r²SCAN gives Ca3Ru [Pnma] a V/N of 29 A^3/atom.
r2SCAN+U gives BaV4O10·4H2O [P-1] a V/N of 10 A^3/atom.
r²SCAN predicts that Cr3MnB8 [R-3m] (no spin) has a V/N of 8 A^3/atom.
r2SCANh gives CsK2NaGe2Si2 [Pnma] a V/N of 33 A^3/atom.
r²SCAN predicts that Zr2RuIrB4 [Pmn21] has a V/N of 12 A^3/atom.
r²SCAN predicts that Co6NiPd [Fm-3m] has a V/N of 11 A^3/atom.
r²SCAN predicts that SrZn2AsP [P2/m] has a V/N of 21 A^3/atom.
r2SCAN+rVV10 gives RuPoBr6 [C2] a V/N of 31 A^3/atom.
Experiment gives Fe2O3 (R-3c) a volume of 10.06 Å³/atom (diffraction). r²SCAN gives Rh2O3(II)-type diiron trioxide a V/N of 10 A^3/atom.
r²SCAN gives Nb7C2 [P21] a V/N of 15 A^3/atom.
r2SCAN+U predicts that NiMoO3 [R3c] has a V/N of 11 A^3/atom.
r2SCAN+rVV10 gives Mn2(CN2)S2 [C2/m] a V/N of 15 A^3/atom.
r²SCAN gives In4WO5 [C2/m] a V/N of 19 A^3/atom.
r2SCAN+rVV10 predicts that BeRh2SiS6 [P21/c] (no spin) has a V/N of 17 A^3/atom.
r²SCAN predicts that W4CrFePtCu [I4/mmm] has a V/N of 14 A^3/atom.
r2SCAN+rVV10 predicts that Cr3OsO6F2 [P2_12_12] has a V/N of 10 A^3/atom.